Computed values

Compound; Space group; System; Functional; Remark; Result; measured
Sc3Y2N5; C2/m; uniaxially strained by -1.6% along [100]; PBEsol; -; "lattice parameter a 10.70 angstrom; unit cell dimension b 3.282 angstrom; c-axis length 8.021 angstrom; mass per unit volume 5.153 g/cm^3; mean NN distance 2.262 angstrom; shortest N–neighbor distance in the first coordination shell 2.238 angstrom"; -
ReMoW2S8; P-6m2; +2% (0001) biaxial strain, out-of-plane dimension fixed; PBE+D3(BJ); -; "mean NN distance 2.411 angstrom; shortest S–neighbor distance in the first coordination shell 2.388 angstrom; distance from sulfur to the furthest atom in its first coordination sphere 2.421 angstrom"; -
W2TaTi; P-3m1; uniaxially strained by +1% along [11-20]; PBE; -; electronic density of states near the Fermi level (within about 0.4 eV) 0.997 states/eV per atom; -
rock-salt LaSb; Fm-3m; +2% biaxial strain parallel to (001); vdW-DF2; -; "total energy per atom referenced to zero strain 10.20 meV atom⁻¹; half-trace of the in-plane stress tensor (compression negative) 1.990 GPa"; -
Al2ScYN4; P2/m; -; RPBE; doubtful: it includes the strain energy of another functional's geometry; E_form -1.1 eV per atom; -
Co2NiBa2O6; R-3m; -; r2SCAN; -; largest atomic spin magnetic moment 2.750 μB; -
Zn3MgSSe2Te; Pm; -; PBE; -; "lattice parameter a 7.147 angstrom; unit cell dimension b 4.112 angstrom; c-axis length 7.182 angstrom; mass per unit volume 4.479 g/cm^3; mean NN distance 2.480 angstrom; conventional unit-cell parameter β 109.1 °"; -
FePd; P4/mmm; lattice fixed to that of NiFe; BLYP; -; magnetization M 0.6 μ_B/atom; unstrained FePd (CuAu type, P4/mmm): saturation moment per atom = 1.5 μB (298 K, atomically ordered)
AuGa2; P-3m1; -; r2SCAN; -; "stiffness matrix element C33 163.6 GPa; stiffness matrix element C44 37.16 GPa; polycrystalline Poisson's ratio ν (Hill average) 0.368; longitudinal sound velocity vl (polycrystalline) 3.043 km/s; aggregate shear-wave velocity VS 1.389 km/s; Debye temperature derived from elastic moduli 178.1 K"; AuGa2 (Fm-3m): Debye temperature = 192 K (calorimetric, specific heat at 1.4-4.2 K)
Zn17La2; R-3m; uniaxially strained by +1.5% along [1-100]; PET-OMat-S (machine-learned potential); -; volume 17 Å3/atom; unstrained Zn17La2 (R-3m): volume = 16.89 Å³/atom (diffraction)
Zr2MgO5; Cmcm; +1.5% biaxial strain parallel to (001); GLLB-SC; -; electron effective mass 2.25 m_e; -
ZnSe2; P-3m1; -; LDA; -; volume 19 Å3/atom; -
ZnCdS2; P3m1; P3m1 ordering, 38% unlike pairs; PET-MAD-S 1.6 (machine-learned potential); -; volume 22 Å3/atom; -
AlPS4; I-4; -; r2SCAN; -; calculated electronic band gap 2.8 eV; -
monoclinic HfO2; P21/c; -1% biaxial strain parallel to (001); PW91; -; electron effective mass 1.48 m_e; -
Zn2MgS3; P3m1; +3% biaxial strain parallel to (0001); LDA; -; out-of-plane strain ε⊥ for the (0001) orientation -2.039 %; -
AlB2-type Al2Th; -; uniaxially strained by -1.2% along [0001]; r2SCAN+rVV10; -; "electronic density of states near the Fermi level (within about 0.2 eV) 0.210 states/eV per atom; mean magnitude of the group velocity on the Fermi surface 4.528 10⁵ m/s"; -
hcp Li; P63/mmc; -; revPBE; -; lowest ω_opt(Γ) (< 0 if imaginary) 136.8 cm-1; -
In2Al4PAs5; Cm; -; MACE-MPA-0 (machine-learned potential); without LO-TO splitting; maximum zone-center phonon frequency (no LO-TO splitting) 398 cm-1; -
Cd2SeTe; P3m1; -1.6% biaxial strain parallel to (0001); bond-order (force field); -; "total energy per atom referenced to zero strain 3.230 meV atom⁻¹; half-trace of the in-plane stress tensor (compression negative) -1.160 GPa"; -
CaAl2ZrO6; R32; -; r2SCAN; -; volume 10 Å3/atom; -
Ga4Ge; R-3m; -; LDA; -; volume 22 Å3/atom; -
CsSbP2O8; P-3; +1.6% uniaxial strain along [0001], other dimensions held; LDA; -; calculated electronic band gap 3.1 eV; -
Pd2Si; P63/mmc; at 10 GPa; PBE; -; "lattice parameter a 4.150 angstrom; c-axis length 5.507 angstrom; mass per unit volume 9.743 g/cm^3; mean NN distance 2.515 angstrom; mean distance between the Pd site and its first-shell neighbors 2.718 angstrom"; Pd2Si (P-62m) at ambient pressure: density = 9.59 g/cm³